Compound, Space group, Case, Theory, Remark, Result, measured
ordered Si0.5Ge0.25Sn0.25, #160, "-1.5% strain along the [11-20] axis, no transverse cell relaxation", r2SCAN, -, density of states N(E) averaged over approximately EF ± 0.2 eV 0.031 states/eV per atom; energy difference ΔE with respect to the unstrained lattice 2.447 meV atom⁻¹; stress along the uniaxial loading direction (positive for tension) -2.151 GPa, -
Zr3Fe4Sb2, #189, "ε_[11-20] = +1.5%, uniaxial", PBEsol, "doubtful: the average over energy may be far from the value at the Fermi level itself, and can even change the other way", density of states N(E) averaged over approximately EF ± 0.2 eV 0.812 states/eV per atom, -
Mg2AsTe2, #194, at p = 1.5 GPa, PBEsol, -, density of states N(E) averaged over approximately EF ± 0.2 eV 0.664 states/eV per atom, -
B1 YSb, -, -, PBE, -, density of states N(E) averaged over approximately EF ± 0.2 eV 0.145 states/eV per atom, -
FePd3, #47, at the lattice parameters of FeCo3, PBEsol, -, density of states N(E) averaged over approximately EF ± 0.2 eV 0.921 states/eV per atom; average band velocity magnitude at EF 3.806 10⁵ m/s; spin polarisation in the vicinity of the Fermi level 14.07 %; maximum local spin moment 2.462 μB, "unstrained FePd3 (Cu3Au type, Pm-3m): ordered moment = 3.1 μB (for Fe, atomically ordered, neutron diffraction)"
KScRu2O6, #121, -, PBEsol, -, density of states N(E) averaged over approximately EF ± 0.2 eV 0.623 states/eV per atom, -
ordered KZn0.5Hg0.5Br3, #123, at p = 4.5 GPa, PBEsol, -, density of states N(E) averaged over approximately EF ± 0.2 eV 0.054 states/eV per atom, -
SnAg2Ga, #225, at p = 12 GPa, PBEsol, -, density of states N(E) averaged over approximately EF ± 0.2 eV 0.399 states/eV per atom; average band velocity magnitude at EF 12.00 10⁵ m/s, -
FeCo7, P4/mmm, "-1.5% uniaxial strain along [100], other dimensions held", PBE, -, density of states N(E) averaged over approximately EF ± 0.2 eV 1.079 states/eV per atom; spin polarisation in the vicinity of the Fermi level -62.03 %; maximum local spin moment 2.541 μB, -
Ag2AuSn, #156, -, r2SCAN, doubtful, density of states N(E) averaged over approximately EF ± 0.2 eV 0.290 states/eV per atom, -
TiIrPd2Si4, #6, -, LDA, -, density of states N(E) averaged over approximately EF ± 0.2 eV 0.288 states/eV per atom, -
Ti, #225, -, r2SCAN, -, density of states N(E) averaged over approximately EF ± 0.2 eV 1.557 states/eV per atom; average band velocity magnitude at EF 3.506 10⁵ m/s; Voigt–Reuss–Hill shear modulus 38.99 GPa; Young's modulus (Voigt–Reuss–Hill average) 104.8 GPa; second-order elastic constant C11 134.7 GPa; second-order elastic constant C12 99.71 GPa, "Ti (hcp, P63/mmc): Young's modulus = 110 GPa; Ti (α (hcp), P63/mmc): shear modulus = 44 GPa (293 K)"
Fe5Co2PdNi2, #123, -, vdW-DF-cx, -, density of states N(E) averaged over approximately EF ± 0.2 eV 1.182 states/eV per atom; spin polarisation in the vicinity of the Fermi level -74.97 %; maximum local spin moment 2.860 μB, -
Ta3CrSe8, -, sheet, PBE, -, density of states N(E) averaged over approximately EF ± 0.2 eV 0.293 states/eV per atom; spin polarisation in the vicinity of the Fermi level -36.96 %, -
HfSnS4, #166, -, PBEsol, -, density of states N(E) averaged over approximately EF ± 0.2 eV 0.542 states/eV per atom, -
cubic NaWO3, -, -, PBE, doubtful, density of states N(E) averaged over approximately EF ± 0.2 eV 0.195 states/eV per atom, -
MoPtNiAl3, #38, at the lattice parameters of CoPtNiAl3, PBEsol, -, density of states N(E) averaged over approximately EF ± 0.2 eV 0.550 states/eV per atom, -
Pb5C3Ge2, #156, -, PBEsol, -, density of states N(E) averaged over approximately EF ± 0.2 eV 0.265 states/eV per atom, -
CoAgCu2, #25, -, LDA, -, density of states N(E) averaged over approximately EF ± 0.2 eV 0.890 states/eV per atom; average band velocity magnitude at EF 2.922 10⁵ m/s; spin polarisation in the vicinity of the Fermi level -60.80 %; maximum local spin moment 1.438 μB, -
WReSe4, P-6m2, -, PBE, -, density of states N(E) averaged over approximately EF ± 0.2 eV 0.581 states/eV per atom; maximum local spin moment 0.023 μB, -
B2 ZnY, Pm-3m, -, PBE, -, density of states N(E) averaged over approximately EF ± 0.2 eV 1.144 states/eV per atom; average band velocity magnitude at EF 2.996 10⁵ m/s; Voigt–Reuss–Hill shear modulus 33.16 GPa; Young's modulus (Voigt–Reuss–Hill average) 84.15 GPa; second-order elastic constant C11 90.16 GPa; second-order elastic constant C12 46.01 GPa, "C11 = 94 GPa, C12 = 46.5 GPa (single crystal, single-crystal measurement)"
CsCl-type FeRh, -, "biaxially strained by -4.5% in the (001) plane, cell otherwise fixed", r2SCAN, -, density of states N(E) averaged over approximately EF ± 0.2 eV 0.723 states/eV per atom; average band velocity magnitude at EF 3.704 10⁵ m/s; spin polarisation in the vicinity of the Fermi level -78.35 %; maximum local spin moment 3.295 μB; energy difference ΔE with respect to the unstrained lattice 93.28 meV atom⁻¹; mean biaxial stress (tension positive) -27.54 GPa, "unstrained FeRh (CsCl structure, Pm-3m): ordered moment = 3 μB (for Fe, neutron scattering)"
Hf2Nb3C5, #166, -, PBEsol, -, density of states N(E) averaged over approximately EF ± 0.2 eV 0.303 states/eV per atom, -
HfTaCSi, R3m, +2.4% biaxial strain in the (0001) plane, PBE, -, density of states N(E) averaged over approximately EF ± 0.2 eV 0.756 states/eV per atom; average band velocity magnitude at EF 3.373 10⁵ m/s; energy difference ΔE with respect to the unstrained lattice 8.737 meV atom⁻¹; mean biaxial stress (tension positive) 3.700 GPa, -